Simulation summary

- rhombohedral FePd (11-20) (R-3m, no. 166), 9.5 Å slab: GGA-PBEsol magnetic moment 1.65 μ_B/atom
- tetragonal SrCaHfRuO<sub>6</sub> (I-4, no. 82): PBE+rVV10L magnetic moment 0.20 μ_B/atom
- ordered CrI<sub>2.5</sub>Cl<sub>0.5</sub>, freestanding sheet: WC magnetic moment 0.75 μ_B/atom
- rhombohedral Fe<sub>4</sub>CoNi<sub>2</sub> (R-3m, no. 166): GGA-PBE magnetic moment 1.97 μ_B/atom
- tetragonal CuSn<sub>3</sub>O<sub>4</sub> (I4mm, no. 107), freestanding sheet, 2-layer stack: LDA magnetic moment 0.00 μ_B/atom
- monoclinic Fe<sub>2</sub>Ni<sub>3</sub> (C2/m, no. 12): r²SCAN magnetic moment 1.51 μ_B/atom [experimental value: Fe0.4Ni0.6 (alloy, Fm-3m): saturation moment per atom = 1.5 μB (magnetisation)]
- tetragonal Mn<sub>2</sub>CoPtNi<sub>12</sub> (I4/mmm, no. 139): GGA-PBE magnetic moment 1.01 μ_B/atom
- rhombohedral ThFe<sub>3</sub> (R-3m, no. 166): r²SCAN magnetic moment 1.54 μ_B/atom [experimental value: saturation moment per atom = 1.03 μB (PuNi3 type, 0 K)]
- AuCrS2 (R-3m): LDA magnetic moment 0.75 μ_B/atom
- CoCuAl<sub>2</sub>, thin film exposing the (110) face, ~10 Å thick: GGA-PBEsol magnetic moment 0.09 μ_B/atom
- β-CsCrCl<sub>3</sub> (100), 18.6 Å slab: PBEsol+U (remark: not the ground state) magnetic moment 0.80 μ_B/atom
- trigonal FeI<sub>2</sub> (P-3m1, no. 164), freestanding sheet, 2-layer stack: LDA magnetic moment 1.33 μ_B/atom